First-principles data

triclinic C₁₂H₄F₄Cl₂O₂ (space group P-1), at 3 GPa | DFT-LDA | volume: 9.7 A^3/atom
triclinic C₂H₁₈ZnN₂O₁₂S₂ (space group P-1), at 1 GPa | r2SCAN+D3(BJ) | volume: 8.0 A^3/atom
cubic LiNiMg₂ (space group Fm-3m) | r2SCAN-L | volume: 15.5 A^3/atom
hexagonal CeHI₂ (space group P6₃/mmc) | r2SCAN+D3(BJ) | volume: 28.9 A^3/atom
C14H10Cl4FeO2S7 (space group P-1) | rVV10 | volume: 14.0 A^3/atom [experiment: volume = 14.71 Å³/atom (296 K, diffraction)]
monoclinic FeLa₂MgO₆ (space group C2/m), at 6 GPa | PET-OMat-S (machine-learned potential) | volume: 11.5 A^3/atom
triclinic C₁₇H₁₀FN₃O₂ (space group P-1), at 4.5 GPa | HSE06+D3(BJ) (remark: doubtful: the cell isn't fully relaxed) | volume: 8.1 A^3/atom [experiment: C17H10FN3O2 (P-1) at ambient pressure: volume = 10.26 Å³/atom (293 K, diffraction)]
Ti4Ru6Bi2SbAs (space group Cm), -3% biaxial strain in the (001) plane | DFT (PBEsol) | volume: 16.1 A^3/atom
orthorhombic InCdZn₆Ca₈ (space group Cmmm) | DFT (PBEsol) | volume: 24.5 A^3/atom
cubic Fe₁₅Pt (space group Pm-3m) | DFT (PBEsol) | volume: 11.3 A^3/atom
monoclinic TaLaBa₂O₆ (space group P2₁/c), +2.4% biaxial strain in the (010) plane | HSE06 hybrid DFT | volume: 16.5 A^3/atom
BaSr2CaZr2Ti2O12 (space group R3m) | MACE-MPA-0 (machine-learned potential) | volume: 13.8 A^3/atom